Simulation summary

| Formula | Space group | Case | lab value | Method | Remark | Result |
|---|---|---|---|---|---|---|
| Ge2TeSSe2 | - | two-dimensional crystal | - | DFT-PBE | doubtful | mixing energy relative to isostructural GeSSe and GeTeSe sheets 13.11 meV atom⁻¹ |
| ZrSi2 (001) surface | Fddd, No. 70 | 8.9 Å film | - | RPBE | - | average DOS within approximately ±0.2 eV of the Fermi level 0.558 states/eV per atom |
| BaNi2P2 (100) surface | I4/mmm, No. 139 | 5.9 Å film | bulk BaNi2P2 (I4/mmm): band gap 0 eV (a metal, no gap) | DFT-PBE | - | computed VBM–CBM gap 0.00 eV |
| FeSi-type OsSi (001) surface | P2_13, No. 198 | 9.6 Å film | - | DFT-PBE | - | work function φ 4.86 eV |
| B1 InN | - | neutral hydrogen at an interstitial site (H_i), 32-atom cell, N-rich | - | DFT-PBEsol | doubtful | E_f 1.16 eV |
| CdHgS2 (11-20) surface | P3m1, No. 156 | 6.2 Å film | - | PW91 | - | EA 4.24 eV |
| CdSnO3 | - | (0001) film, about 15 Å thick (on the ordered crystal's own axes), with Mg for the outermost Cd | - | DFT (LDA) | - | EA 4.71 eV |
| MnZnS2 | - | slab model of the (110) surface, about 7 Å thick ({100} on the underlying cubic axes), with Mg for the outermost Mn | - | DFT (r2SCAN) | - | net spin moment 0.41 Bohr magnetons per atom |
| SnOS (001) surface | P2_13, No. 198 | 5.7 Å film | - | HSEsol | - | ionization potential 6.79 eV |
| In5P4As (11-20) surface | R3m, No. 160 | 8.5 Å film | - | AM05 | - | computed VBM–CBM gap 1.28 eV |
| TaNbAsP (010) surface | Imm2, No. 44 | 5.1 Å film | - | DFT-PBEsol | - | mean nearest-neighbour distance 2.499 Å; z_max − z_min of the slab's atomic positions 3.397 Å; minimum atomic pair distance r_min 2.444 Å |
| Ti5Ga4 | P6_3/mcm, No. 193 | neutral titanium-site vacancy (VTi) (11-fold site), 36-atom cell | - | DFT (r2SCAN) | - | average DOS within approximately ±0.4 eV of the Fermi level 0.918 states/eV per atom |
| VSe (11-20) surface | P6_3/mmc, No. 194 | 7.3 Å film | - | r²SCAN+rVV10 | not the ground state; doubtful | work function φ 4.42 eV |
| AgIn | Pm | - | - | DFT (r2SCAN) | - | lattice parameter along the a axis 5.475 Å; lattice constant b 4.696 Å; unit-cell edge length c 8.406 Å; β (conventional cell) 104.2 ° |
| β-Si3N4 (0001) surface | - | 4.4 Å film | - | hybrid DFT (HSE06) | - | ionization potential 6.61 eV |
| chalcopyrite ZnGeAs2 (110) surface | - | 10.2 Å film | - | optB86b-vdW | doubtful: it includes the strain energy of another functional's geometry | surface energy γ 0.77 J m-2 |